Calculated properties

PBE+D3 gives a neutral selenium interstitial in Rb2Li2SeS in P21/m (24-atom cell, chemical potentials of the pure elements) (remark: doubtful: it includes the strain energy of another functional's geometry) an energy of formation of 0.93 eV.
When undoped CrFeO3 (alloy, R-3c) is measured, the band gap is 1.67 eV (diffuse reflectance at room temperature). PBEsol0 predicts that neutral iron on the chromium site in CrFeO3 in R-3 (40-atom supercell) has a theoretical widest DOS gap near the Fermi level E_F of 3.349 eV, a theoretical ε(lowest unoccupied) − ε(highest occupied) of 3.349 eV, a total magnetic moment per cell of 14 Bohr magnetons and a maximum spin magnetic moment on a single atom of 3.938 Bohr magnetons.